DFT results

Calculations on Hf$_{3}$S$_{4}$Se$_{2}$ (P3m1, no. 156) with PBE+D3(BJ) yield a formation energy of -1.58 eV/atom.
With PET-OMat-S (machine-learned potential), we obtain for Ge$_{3}$SiTa$_{2}$ (Amm2, no. 38) a formation energy of -0.21 eV/atom.
With revPBE+D3(BJ), we obtain for GeN$_{4}$Si$_{2}$ (Cc, no. 9) a formation energy of -0.76 eV/atom.
With DFT-PBE, we obtain for L12 Ni$_{3}$Pt a formation energy of -0.07 eV/atom.
In experiments on CdS (F-43m), the formation enthalpy is -147.6 kJ/mol (powder, 298 K, oxide melt drop solution calorimetry). With DFT-PBEsol, we obtain for zinc-blende CdS a formation energy of -0.62 eV/atom.
With MACE-MPA-0 (machine-learned potential), we obtain for AlAs$_{2}$Ga (Cm, no. 8) a formation energy of -0.42 eV/atom.
With DFT-PBE, we obtain for Bi$_{2}$MgO$_{5}$ (Cmcm, no. 63) (remark: doubtful: it includes the strain energy of another functional's geometry) a formation energy of -1.34 eV/atom.
With DFT-PBE, we obtain for AsNi$_{2}$P (Amm2, no. 38) (Amm2 order with 50% unlike pairs) (remark: doubtful: it includes the strain energy of another functional's geometry) a formation energy of -0.33 eV/atom.
Calculations on BaBr$_{2}$F$_{2}$Mg (Cm, no. 8) with DFT (r2SCAN) yield a formation energy of -3.10 eV/atom.
With rSCAN, we obtain for Mo$_{2}$SeTe$_{7}$W$_{2}$ (Pm, no. 6) (remark: doubtful: it includes the strain energy of another functional's geometry) a formation energy of -0.27 eV/atom.
With PW91, we obtain for C$_{2}$HfW (P4/mmm, no. 123) a formation energy of -0.42 eV/atom.
Calculations on Sr2PbSnO6 (Fm-3m) with DFT (LDA) yield a formation energy of -2.29 eV/atom.
Calculations on O$_{9}$Pd$_{2}$V$_{3}$ (Cc, no. 9) with PBE+U yield a formation energy of -1.77 eV/atom.
With PET-OMat-S (machine-learned potential), we obtain for Ag$_{5}$CuSn$_{6}$ (P$\bar{3}$m1, no. 164) a formation energy of 0.03 eV/atom.
With PET-OMAD-S (machine-learned potential), we obtain for Ga$_{2}$InN$_{3}$ (Imm2, no. 44) a formation energy of -0.38 eV/atom.
With revTPSS, we obtain for MoN$_{3}$TaW (Amm2, no. 38) (remark: doubtful: it includes the strain energy of another functional's geometry) a formation energy of -0.56 eV/atom.